Calculated properties

compound, space group, case, functional, remark, result, experiment
As1 Bi1 F12 Li2, "P-1, No. 2", -, SevenNet-l3i5 (machine-learned potential), -, shear modulus (Hill average) 12.95 GPa; Young's modulus (Hill average) 30.66 GPa, -
Cr1 O6 Rb1 V1, "Imma, No. 74", pressure: 2 GPa, DFT-LDA, -, electron effective mass 0.50 electron masses, -
ilmenite NaBiO3, R-3, -, DFT (PBEsol), -, formation energy -1.21 eV per atom, -
O10 Ta3 V1, "Pm, No. 6", "under biaxial strain of +3.6% in the (001) plane, other dimensions fixed", vdW-DF-cx, doubtful, electron effective mass 3.56 electron masses, -
PbMnCl2I2, -, sheet, DFT (PBEsol), -, lattice constant a 3.989 Å; lattice constant b 7.298 Å; mean distance to the nearest neighbour 2.723 Å; height between the outermost atoms 3.852 Å; shortest distance from I to its first shell of neighbours 2.852 Å; longest distance from I to its first shell of neighbours 3.174 Å, -
Ga1 H1 O2, "Pnnm, No. 58", -, MACE-MPA-0 (machine-learned potential), -, formation energy -1.70 eV per atom, "Ga1 H1 O2 (Pnma): formation enthalpy -705.1 kJ/mol (powder, from solubility measurements and heat-capacity entropy)"
Ga1 In1 Mn1 O4, "R3m, No. 160", constrained to the CuInGaO4 lattice, r2SCAN meta-GGA, doubtful, density of states within about 0.2 eV of the Fermi level 0.062 states/eV per atom; spin polarisation near the Fermi level 76.54 %, -
Hf1 Ni2 Si3 Ti2, "Pm, No. 6", -, DFT-LDA, doubtful: it includes the strain energy of another functional's geometry, formation energy -0.52 eV per atom, -
barium monoferrite (BaFe2S4), -, "under biaxial strain of +2.4% in the (001) plane, other dimensions fixed", DFT (PBE), -, electron effective mass 4.90 electron masses, -
C, "Fd-3m, No. 227", +1.2% isotropic strain within the (001) plane, GW (G0W0 from PBE), -, theoretical smallest direct gap 7.038 eV, "unstrained C (diamond, Fd-3m): smallest direct gap 7.3 eV"
O5 Ta2, "Pmm2, No. 25", "under biaxial strain of -3% in the (001) plane, other dimensions fixed", DFT (PBE), -, electron effective mass 0.58 electron masses, -
R8 Ge, "R-3, No. 148", -, PW91, -, density of states within about 0.2 eV of the Fermi level 0.142 states/eV per atom, -
Mg1 S6 Zn5, "Pmm2, No. 25", -, DFT (PBEsol), -, lowest optical phonon at the zone centre (negative if imaginary) 47.68 cm⁻¹; mean electronic relative permittivity 5.695; long-wavelength refractive index (mean over directions) 2.386, -
rock-salt HfN, Fm-3m, -, MS2, -, density of states within about 0.2 eV of the Fermi level 0.296 states/eV per atom; mean Fermi velocity 11.14 10⁵ m/s, -
wurtzite GaP, P63mc, -, r2SCAN meta-GGA, without LO-TO splitting, highest zone-center phonon 379 cm⁻¹, "GaP (zinc blende, F-43m): highest zone-centre phonon 367.3 cm⁻¹ (300 K, Raman scattering)"
Be3 Cd1 Hg1 Se5, "Imm2, No. 44", +1.2% uniaxial strain parallel to [100], vdW-DF2, doubtful: it includes the strain energy of another functional's geometry, energy relative to the unstrained cell 12.11 meV/atom, -